At the bond-order (force field) level, Zn3CdTe4 (P63mc) shows a volume per atom of 29 Å3/atom.
According to PET-OMat-S (machine-learned potential), orthorhombic GeSiO₄ (C222₁) has a volume per atom of 15 Å3/atom.
At the DFT (LDA) level, monoclinic PtNiSiGe (P2₁) shows a volume per atom of 14 Å3/atom.
According to DFT-PBEsol, cubic ReSTe (F4̄3m) has a volume per atom of 21 Å3/atom. Experimentally, ReSTe (F-43m) has a volume of 21.11 Å³/atom (296 K, diffraction).
According to MACE-MPA-0+D3(BJ) (machine-learned potential), orthorhombic YSc₂N₃ (Immm) has a volume per atom of 12 Å3/atom.
At the DFT-PBE level, tetragonal InAl₄ (I4/mmm) shows a volume per atom of 19 Å3/atom.
At the RPBE level, tetragonal ScAlN₂ (P4/mmm) shows a volume per atom of 10 Å3/atom.
At the PET-MAD-S 1.6 (machine-learned potential) level, ThGeTe (I4/mmm) shows a volume per atom of 27 Å3/atom.
At the SevenNet-l3i5 (machine-learned potential) level, rhombohedral HgZnSe₂ (R3m) shows a volume per atom of 27 Å3/atom.
At the DFT-PBE level, monoclinic In₄GaSb₅ (Cm) shows a volume per atom of 35 Å3/atom.
According to DFT (LDA), orthorhombic Hf₂ZrNbO₈ (C222) has a volume per atom of 13 Å3/atom.
At the PET-OMAD-S (machine-learned potential) level, RuIr (R-3m) shows a volume per atom of 14 Å3/atom.